DFT results

LDA run on SiGe₂N₄ [P2₁/m] finished: calculated smallest direct gap = 3.155 eV
B3LYP run on Pb2HfTiO6 [Pmm2] finished: calculated smallest direct gap = 4.000 eV
CHGNet 0.3.0 (machine-learned potential) run on CrNiBa₂O₆ [P4/mmm] (remark: doubtful: it relaxed to a cell whose proportions differ from the given one's by over 8%) finished: elastic constant C44 = 50.59 GPa, Poisson's ratio (Hill average) = 0.307, longitudinal speed of sound in a polycrystal = 5.113 km/s, transverse speed of sound in a polycrystal = 2.698 km/s, elastic Debye temperature = 380.7 K
SevenNet-l3i5 (machine-learned potential) run on EuGeSb₂ [P3m1] (remark: doubtful: it relaxed to a cell whose proportions differ from the given one's by over 8%; without LO-TO splitting) finished: top optical phonon = 217 cm-1
PBE run on V₂Zr₃CN₄ [R3̄m] (remark: doubtful: it includes the strain energy of another functional's geometry) finished: energy of formation = -1.3 eV/atom
PBEsol run on ZrHfS₄, 2D slab, in-plane ε_xx = ε_yy = +2% finished: hole mass (harmonic mean over directions) = 0.250 m_e, energy relative to the unstrained cell = 8.079 meV/atom, mean in-plane stress, positive in tension = 1.771 N/m
PBEsol run on InTlTe₅ [I4̄], I4̄ site ordering, fraction of unlike pairs = 33% finished: energy of formation = -0.1 eV/atom
PBEsol run on wolfram, (001) in-plane biaxial strain of -1% (remark: doubtful) finished: energy relative to the unstrained cell = 5.415 meV/atom
rev-vdW-DF2 run on copper dialuminide [I4/mmm], (001) in-plane biaxial strain of -1.2% finished: density of states within about 0.2 eV of the Fermi level = 0.342 states/eV per atom, mean Fermi velocity = 11.49 10⁵ m/s
HSE06@PBE run on KO₃Br [R3m], (0001) in-plane biaxial strain of -2% finished: calculated band gap = 5.2 eV
r2SCAN run on TiHfTa₂O₈ [Immm] finished: net moment = 0.1 μB/atom
PBE+D3(BJ) run on Zn₃Cd₂MgO₆ [P3m1], (0001) in-plane biaxial strain of +2% (remark: doubtful: the gap is so narrow that the bands may be inverted) finished: mean electron mass = 0.12 m_e
PBE run on Ge₅C [I4̄m2] finished: density of states within about 0.2 eV of the Fermi level = 0.110 states/eV per atom
PET-OMat-S (machine-learned potential) run on NiSi [Pmmn], -1.2% uniaxial strain along [010] (remark: without LO-TO splitting) finished: top optical phonon = 411 cm-1; vs observed: NiSi (Pnma): highest zone-centre phonon = 398 cm⁻¹ (film, Raman scattering at room temperature)
HSEsol run on TiZrZn₂O₆ [C2/m], (001)-plane biaxial strain: +2%, cell clamped out of plane finished: calculated band gap = 3.8 eV
PBE run on Mo₃WS₈ [Pmm2] finished: calculated band gap = 0.9 eV